First-principles data

## Ga2SeTe2 (Imm2), +3% biaxial strain in the (001) plane, other dimensions held
HSE06 hybrid DFT results
calculated smallest direct gap: 1.798 eV
expt.: unstrained Ga2SeTe2 (defect zincblende with ordered vacancy planes, F-43m): band gap 1.22 eV (optical transmission and reflectance)

## NaMgAu2In2 (P-3m1)
DFT (PBEsol) results
density of states within about 0.2 eV of the Fermi level: 0.282 states/eV per atom

## TaPt2SSe5 (P3m1), at 1 GPa
HISS+SOC results
density of states within about 0.2 eV of the Fermi level: 0.197 states/eV per atom

## cubic tantalum nickel silicide (TaNiSi) (F-43m, cubic), (001)-plane biaxial strain: +2%, cell clamped out of plane
r2SCAN+rVV10 results
density of states within about 0.2 eV of the Fermi level: 0.713 states/eV per atom
mean Fermi velocity: 3.883 10⁵ m/s
Drude plasma energy (mean over directions): 4.602 eV
Drude plasma energy (in the basal plane): 4.585 eV
Drude plasma energy (along c): 4.635 eV
resistivity times mean free path, ρλ (mean over directions): 9.760 10⁻¹⁶ Ω m²

## triclinic ruthenium tin phosphide (RuSn4P4) (P1, triclinic)
MACE-MPA-0 (machine-learned potential) results
bulk modulus: 79 GPa

## orthorhombic ordered In0.5Al0.5BP2 (Pmm2, orthorhombic)
r2SCAN meta-GGA results
lattice constant a: 3.536 Å
lattice constant b: 7.081 Å
lattice constant c: 5.382 Å
density: 3.541 g/cm³
mean distance to the nearest neighbour: 2.147 Å

## cubic aluminum niobium oxide (AlNbO4) (F-43m, cubic)
GW (G0W0@HSE06) results
calculated smallest direct gap: 7.871 eV

## monoclinic Al4AsN2P (Cm, monoclinic)
HSE06 hybrid DFT results
calculated band gap: 0.0 eV

## LaCuAl (P-62m)
MN12-L results
density of states within about 0.2 eV of the Fermi level: 0.618 states/eV per atom

## Al2In2PAsSb2 (Fmm2), +2% uniaxial strain along [100], other dimensions held
DFT (PBEsol) results
remark: without LO-TO splitting
highest zone-center phonon frequency: 343 cm⁻¹

## orthorhombic magnesium tin oxide (MgSn2O3) (Pmm2, orthorhombic)
WC results
remark: doubtful: it includes the strain energy of another functional's geometry
formation energy: -1.6 eV per atom

## monoclinic ordered Sn0.25Si0.625Ge0.125 (Pm, monoclinic)
GFN1-xTB (tight binding) results
longitudinal speed of sound in a polycrystal: 5.601 km/s
transverse speed of sound in a polycrystal: 2.837 km/s
elastic Debye temperature: 326.1 K

## InAl4Sb5 (I-4)
r2SCAN meta-GGA results
volume: 31 Å³ per atom

## tetragonal Y-Ga compound Y2Ga (I4/mcm, tetragonal)
optB86b-vdW results
remark: doubtful: it includes the strain energy of another functional's geometry
formation energy: -0.4 eV per atom

## tetragonal hafnium telluride (HfTe) (I41md, tetragonal), shear strain of +2.25% between the [110] and [001] directions
r2SCAN+SOC results
calculated band gap: 0.0 eV

## tetragonal Ir-Rh-Pt compound Ir2RhPt (I-4m2, tetragonal)
HSE06 hybrid DFT results
density of states within about 0.2 eV of the Fermi level: 0.773 states/eV per atom
mean Fermi velocity: 5.950 10⁵ m/s

## orthorhombic Mo-Ir-Pt compound Mo4IrPt3 (Amm2, orthorhombic)
DFT (PBEsol) results
density of states within about 0.2 eV of the Fermi level: 0.599 states/eV per atom
shear modulus (Hill average): 177.8 GPa
Young's modulus (Hill average): 448.7 GPa
Poisson's ratio (Hill average): 0.262
longitudinal speed of sound in a polycrystal: 5.812 km/s
transverse speed of sound in a polycrystal: 3.301 km/s

## Bi2Se3 (P-3m1)
HSE06+D3(BJ) results
calculated band gap: 0.8 eV
expt.: Bi2Se3 (phase not stated): band gap 0.3 eV (bulk, approximate)

## orthorhombic La-Ti-Pd-Rh compound La2Ti4Pd3Rh (Amm2, orthorhombic)
PET-MAD-S 1.6 (machine-learned potential) results
remark: doubtful: it relaxed to a cell whose proportions differ from the given one's by over 8%
elastic Debye temperature: 196.1 K

## monoclinic AlAs2Ga2P (Cm, monoclinic)
r2SCAN+D3(BJ) results
remark: doubtful: it includes the strain energy of another functional's geometry
formation energy: -0.5 eV per atom

## tetragonal BaClKSe (P4/mmm, tetragonal)
PET-OMAD-S (machine-learned potential) results
elastic constant C44: 10.19 GPa
Poisson's ratio (Hill average): 0.272
longitudinal speed of sound in a polycrystal: 3.766 km/s
transverse speed of sound in a polycrystal: 2.109 km/s
elastic Debye temperature: 216.8 K

## HfTaWMo (Pmmm)
rSCAN results
formation energy: 0.0 eV per atom

## SrSn5 (P6/mmm)
PET-OMAD-S (machine-learned potential) results
remark: without LO-TO splitting
highest zone-center phonon frequency: 144 cm⁻¹

## monoclinic S2Te (C2, monoclinic), +1.2% biaxial strain parallel to (100)
evGW0@PBEsol results
calculated smallest direct gap: 2.003 eV

## CaZnSn (P63/mmc)
DFT-LDA results
calculated band gap: 0.0 eV

## half-Heusler AuScSn, -2% uniaxial deformation along [001]
HSEsol results
calculated band gap: 0.2 eV

## tetragonal ordered LiI0.5Br0.5 (I-42d, tetragonal)
DFT-LDA results
remark: doubtful: it includes the strain energy of another functional's geometry
formation energy: -1.6 eV per atom

## monoclinic Bi2OTe2 (C2/m, monoclinic)
r2SCAN+D3(BJ) results
volume: 29 Å³ per atom

## tetragonal Hf2N2O (I4/mmm, tetragonal)
DFT (PBEsol) results
static dielectric constant: 13

## trigonal PtS3TeZr (P3m1, trigonal)
HSE06+D3(BJ) results
calculated band gap: 0.3 eV

## monoclinic barium niobium oxide (Ba2Nb2O7) (C2/m, monoclinic)
DFT (PBEsol) results
remark: without LO-TO splitting
highest zone-center phonon frequency: 880 cm⁻¹

## cubic Nb-Au compound Nb3Au (Pm-3n, cubic), +3% biaxial strain parallel to (111)
HSE06 hybrid DFT results
remark: without LO-TO splitting
highest zone-center phonon frequency: 222 cm⁻¹